Simulation summary

At the DFT (PBEsol) level, theta-CuAl₂ in I4/mcm shows a calculated Eg of 0.00 eV. Measurements on it find a band gap of 0 eV (Al2Cu type, a metal, no gap). According to r2SCAN meta-GGA, the (101̄3) surface plane of Pd₃Au₂Bi intermetallic in P3̄m1 has a γ_surf of 1.02 J/m^2. According to RPA, on RPBE's structures, the (001) surface of LaMg2Pd in Cmcm has a CO adsorption energy E_ads calculated within the random-phase approximation (RPA) of -0.96 eV. At the r2SCAN meta-GGA level, Sc₃Ti₅N₈ (scandium titanium nitride) in R3̄m shows a compression modulus of 264 GPa. At the r2SCAN meta-GGA level, Ti₃B₃N in Cmcm shows a mass per unit volume of 4.79 g/cm3, a ΔE vs. competing phases of 20 meV/atom, a cohesive energy per atom of 6.63 eV per atom and a N(EF) of 0.28 per eV per atom. At the r2SCAN meta-GGA level, a neutral N vacancy in ScZr4N in C2/c (N-rich) shows an energy of formation of 4.03 eV. According to DFT (PBEsol), the (101̄2) surface plane of Sc₅Pb₃ intermetallic in P6₃/mcm has a work function φ of 3.85 eV. According to r2SCAN meta-GGA, DyCo4In in F-43m (remark: 4f moments left out) has a net magnetic moment μ of 1.06 μB/atom. Measurements on it find a saturation moment per atom of 0.9283 μB (5 K, SQUID magnetization along the easy axis [001]).